NaCuO2 in C2/m was studied in r²SCAN, where its volume per atom equals 11.3 Å³/atom. In the lab, it shows a volume of 11.44 Å³/atom (diffraction).
Within r²SCAN, Pb2TeO5 in C2/c, no. 15 is found to have a volume per atom of 14.8 Å³/atom. Measurements on it find a volume of 14.66 Å³/atom (diffraction).
K2(SH)I in P21/m was studied in r2SCAN+rVV10, where its volume per atom equals 30.5 Å³/atom.
Sr2MgSb2 in Cmc21 was studied in r2SCAN+rVV10, where its volume per atom equals 33.7 Å³/atom.